compound & space group & system & expt. & theory & result \\
\hline
Cl$_2$CsHgNO$_3$ & P6$_3$/mmc, hexagonal & biaxial ε$_∥$ = +0.5%, (10-10) plane & - & DFT (r2SCAN) & m$_e$* 1.08 m_0 \\
chalcopyrite GaLiTe$_2$ & - & - & band gap 2.41 eV & HSE06@PBE & calculated band gap 2.4 eV \\
Mo3Hf2Ta3C8 & P2/m & - & - & hybrid DFT (HSE06) & electronic density of states near the Fermi level (within about 0.4 eV) 0.246 states/eV per atom \\
AgS$_2$Y & Amm2, orthorhombic & - & - & TASK & m$_e$* 0.56 m_0 \\
Zn2SeO & P-4m2 & - & - & hybrid DFT (HSE06) & calculated band gap 1.5 eV \\
Al$_5$TiZn$_2$ & C2/m, monoclinic & biaxially strained by +2% in the (010) plane, cell otherwise fixed & - & HSEsol & electronic density of states near the Fermi level (within about 0.2 eV) 0.247 states/eV per atom; E(ε) − E(0) 8.239 meV/atom; mean in-plane normal stress in the tension-positive convention 4.035 GPa \\
HfS$_4$Se$_6$Sn$_4$ & P3m1, trigonal & biaxial ε$_∥$ = +2%, (0001) plane & - & evGW@r²SCAN & optical absorption threshold at 10 per micron 2.552 eV; optical reflectance for 589 nm light 28.91 %; RI at 589 nm 3.324; extinction coefficient κ (λ = 589 nm) 0.087; RI at 193 nm 2.560; extinction coefficient κ (λ = 193 nm) 2.204 \\
CuScTi & P-62m, hexagonal & - & - & DFT (PBEsol) & formation energy from the elements -0.1 eV per atom \\
Hf$_3$S$_4$Se$_4$Ti & P-3m1, trigonal & biaxially strained by +1.5% in the (0001) plane, cell otherwise fixed & - & rev-vdW-DF2 & electronic density of states near the Fermi level (within about 0.4 eV) 0.184 states/eV per atom; E(ε) − E(0) 4.271 meV/atom; mean in-plane normal stress in the tension-positive convention 2.123 GPa \\
Bi$_3$Li$_4$SbSr$_4$ & I4mm, tetragonal & uniaxial strain ε = +0.75% along [100] & - & DFT (r2SCAN) & volume 29 Å³ per atom \\
Al$_3$Zn$_3$Zr$_2$ & Pmmm, orthorhombic & biaxially strained by +1.5% in the (100) plane, cell otherwise fixed & - & PET-MAD-S 1.6 (machine-learned potential) & E(ε) − E(0) 5.199 meV/atom; mean in-plane normal stress in the tension-positive convention 3.187 GPa \\
RbMgInTe2 & Cmme & - & - & DFT (LDA) & volume 38 Å³ per atom \\